{"formula": "α-Si3N4", "sg": "P31c", "case": "-0.75% biaxial strain in the (0001) plane", "xc": "GGA-PBEsol", "lattice parameter a [Å]": 7.715, "unit-cell parameter c [Å]": 5.660, "volumetric mass density [g cm⁻³]": 3.193, "mean nearest-neighbour (NN) spacing [Å]": 1.727, "minimum distance from N to its nearest neighbors [Å]": 1.722, "distance from nitrogen to the furthest atom in its first coordination sphere [Å]": 1.750, "experiment": "unstrained Si3N4 (α, P31c): a = 7.75, c = 5.618 Å, density 3.2 g/cm³ (ceramic, hot pressed)"}
{"formula": "KLaRu2O6", "sg": "I-42m, No. 121", "xc": "r2SCAN meta-GGA", "lattice parameter a [Å]": 5.515, "unit-cell parameter c [Å]": 7.979, "volumetric mass density [g cm⁻³]": 6.515, "mean nearest-neighbour (NN) spacing [Å]": 2.101, "minimum distance from Ru to its nearest neighbors [Å]": 1.986, "distance from ruthenium to the furthest atom in its first coordination sphere [Å]": 1.995}
{"formula": "Ti3W3Al2C4", "sg": "P-3m1, No. 164", "xc": "GGA-PBE", "density of states within about 0.4 eV of the Fermi energy [states/eV per atom]": 0.357}
{"formula": "VMoBr6", "sg": "P-31m", "xc": "RPBE", "density of states within about 0.2 eV of the Fermi energy [states/eV per atom]": 0.563, "near-EF spin polarization [%]": 69.51, "maximum local spin moment [μB]": 1.755}
{"formula": "MgCd3O4", "sg": "P3m1", "xc": "GGA-PBEsol", "volumetric mass density [g cm⁻³]": 5.804, "mean nearest-neighbour (NN) spacing [Å]": 2.109, "lattice parameter a [Å]": 3.507, "unit-cell parameter c [Å]": 11.43, "mean distance between the cadmium site and the 4 closest atoms [Å]": 2.181}
{"formula": "GaAlN2", "sg": "Cm, No. 8", "case": "Cm atomic arrangement with 44% mixed pairs", "xc": "SevenNet-l3i5 (machine-learned potential)", "E_form [eV atom⁻¹]": -0.98}
{"formula": "HgZn3S3Se", "sg": "P3m1, No. 156", "xc": "Stillinger-Weber (force field)", "stiffness matrix element C44 [GPa]": 24.08, "Voigt-Reuss-Hill Poisson ratio ν_VRH": 0.355, "polycrystalline longitudinal sound velocity [km s⁻¹]": 4.519, "aggregate shear-wave velocity VS [km s⁻¹]": 2.144, "Debye temperature ΘD from the average sound velocity [K]": 257.6}
{"formula": "Ni4TiSiO8", "sg": "F-43m, No. 216", "xc": "GGA-PBEsol", "wavenumber of the lowest-lying optical phonon at the Brillouin zone centre (negative if imaginary) [cm⁻¹]": 151.0}
{"formula": "La2FeAlO6", "sg": "P4/mmm", "xc": "GGA-PBEsol", "density of states within about 0.2 eV of the Fermi energy [states/eV per atom]": 0.269, "near-EF spin polarization [%]": -56.59}
{"formula": "SiGe", "sg": "I-4m2, No. 119", "xc": "DFT-LDA", "V/N [Å^3/atom]": 16.4}
{"formula": "KGdCo2O6", "sg": "P4/mmm, No. 123", "xc": "MACE-MPA-0 (machine-learned potential)", "compression modulus [GPa]": 145}
{"formula": "TiBr3", "case": "free-standing 2D crystal, same cell size and shape as TiCl3", "xc": "r2SCAN meta-GGA", "maximum local spin moment [μB]": 0.883}
{"formula": "BaCo2CN", "sg": "Fmmm", "case": "+3% biaxial strain in the (001) plane, other dimensions held", "xc": "DFT-LDA", "theoretical E_gap [eV]": 0.00}
{"formula": "Mg2ZrTiO6", "sg": "Amm2, No. 38", "xc": "GGA-PBE", "me* [m_e]": 0.53}
{"formula": "SnPt3Se8", "case": "sheet", "xc": "GGA-PBEsol", "electron affinity χ [eV]": 4.57}
{"formula": "Zn7S3Se2Te2", "sg": "Imm2, No. 44", "xc": "PBEsol+D3(BJ)", "remark": "doubtful: it includes the strain energy of another functional's geometry", "E_form [eV atom⁻¹]": -0.57}
{"formula": "MgCdCu4O6", "sg": "Cm", "xc": "GGA-PBEsol", "remark": "doubtful", "V/N [Å^3/atom]": 12.1}
{"formula": "MoCr2Si6", "sg": "C222, No. 21", "xc": "GGA-PBE", "lattice parameter a [Å]": 4.505, "unit-cell edge length b [Å]": 7.755, "unit-cell parameter c [Å]": 6.440, "volumetric mass density [g cm⁻³]": 5.439, "mean nearest-neighbour (NN) spacing [Å]": 2.481, "minimum distance from Mo to its nearest neighbors [Å]": 2.554}
{"formula": "Zr2Ti4NbN7", "sg": "R-3m, No. 166", "xc": "rSCAN", "V/N [Å^3/atom]": 10.4}
{"formula": "Zn2GaSc3O8", "sg": "R-3m, No. 166", "xc": "GGA-PBEsol", "wavenumber of the lowest-lying optical phonon at the Brillouin zone centre (negative if imaginary) [cm⁻¹]": 104.0, "average high-frequency dielectric constant": 4.507, "mean long-wavelength refractive index": 2.123, "linear birefringence (e-ray index minus o-ray index)": -0.030}
{"formula": "Ga5P4As", "sg": "R3m, No. 160", "xc": "GFN1-xTB (tight binding)", "V/N [Å^3/atom]": 22.8}
{"formula": "cubic Cs2SnBr6", "xc": "GGA-PBE", "compression modulus [GPa]": 8, "experiment": "bulk modulus 11 GPa (powder, synchrotron X-ray diffraction to 20 GPa)"}
{"formula": "TiCoSi", "sg": "Pnma, No. 62", "xc": "DFT-LDA", "volumetric mass density [g cm⁻³]": 6.034, "mean nearest-neighbour (NN) spacing [Å]": 2.353, "lattice parameter a [Å]": 6.019, "unit-cell edge length b [Å]": 3.651, "unit-cell parameter c [Å]": 6.757, "mean distance between the titanium site and the 16 closest atoms [Å]": 2.822, "experiment": "a = 6.1 Å (powder, Guinier X-ray diffraction, on the paper's own axes)"}
{"formula": "KNaAl2Te4", "sg": "I422, No. 97", "case": "+3% [001] uniaxial strain, lateral dimensions fixed", "xc": "r2SCAN meta-GGA", "remark": "without LO-TO splitting", "top zone-centre optical mode [cm⁻¹]": 333}